Calculated properties

Formula & Space group & System & Functional & Remark & Result & lab value \\
\hline
K$_2$SbNbO$_6$ & #6 & - & PBEsol & doubtful: it relaxed to a cell whose proportions differ from the given one's by over 8% & minimum optical phonon frequency ω$_{min}$ at the Γ point (imaginary modes negative) 111.9 cm^-1; average high-frequency dielectric constant 5.144; static refractive index n(0) averaged over directions 2.268 & - \\
MoFe & #67 & ε_[100] = +2%, uniaxial & PBEsol & - & electronic DOS in a window of about ±0.2 eV centered on the Fermi energy 0.768 states/eV per atom; spin polarization near the Fermi level -5.03 %; highest spin moment of any atom 2.211 Bohr magnetons; ΔE vs. the undeformed cell 3.467 meV atom⁻¹; uniaxial tensile stress (negative in compression) 4.193 GPa & - \\
Sc2Ge2Te5 & P-3m1 & at 2 GPa & GLLB-SC & - & theoretical direct gap E$_g$,dir 0.975 eV & - \\
InGa$_2$P$_2$As & #44 & uniaxial strain ∥ [100]: +2.4%, transverse dimensions constant & HSE06@PBE & - & theoretical bandgap energy 1.39 eV & - \\
RuCoNiSi$_6$ & #107 & - & PBE & - & formation enthalpy -0.38 eV atom⁻¹ & - \\
NaAgB$_2$Se$_4$ & #97 & at a pressure of 2 GPa & PET-OMAD-S (machine-learned potential) & - & volume 17.4 Å³ per atom & - \\
NbMoN & P3m1 & - & PBEsol & - & Θ$_D$ (elastic) 493.1 K & - \\
PbCaRu$_2$O$_6$ & #121 & - & PBE & - & net spin moment 0.34 μB per atom & - \\
spinel Y$_2$CdS$_4$ & - & -3% (001) biaxial strain & PET-OMat-S (machine-learned potential) & - & ΔE vs. the undeformed cell 10.71 meV atom⁻¹; average of the two in-plane principal stresses (tension taken as positive) -2.273 GPa & - \\
HfTiO4 & P21212 & +4.5% shear strain between [100] and [010] & PBEsol & - & ΔE vs. the undeformed cell 8.035 meV atom⁻¹; shear stress σ$_s$ 5.134 GPa & - \\
ordered CdS$_{0.25}$Se$_{0.5}$Te$_{0.25}$ & #6 & - & SCAN & - & directionally averaged hole effective mass (harmonic mean) 0.242 m_e & - \\
VNiAs & F-43m & on the lattice of VNiSb & PBE & - & highest spin moment of any atom 1.847 Bohr magnetons & - \\
platinum silicide (PtSi) & #216 & - & MACE-MPA-0 (machine-learned potential) & - & isotropic shear modulus μ (Hill approximation) 8.20 GPa; Young's modulus (Voigt–Reuss–Hill average) 24.04 GPa; structural energy difference relative to the Pnma form 259.0 meV atom⁻¹ & - \\
CuAu-ordered silver indium diselenide & #115 & +3% (110) biaxial strain & PBEsol & - & volume 27.5 Å³ per atom & unstrained AgInSe2 (I-42d): volume = 27.27 Å³/atom (diffraction) \\
SrCoSO2 & P4/mmm & - & PBE & - & formation enthalpy -1.14 eV atom⁻¹ & - \\
ordered Ge$_{0.125}$Si$_{0.875}$ & #146 & - & PBE & - & formation enthalpy 0.16 eV atom⁻¹ & - \\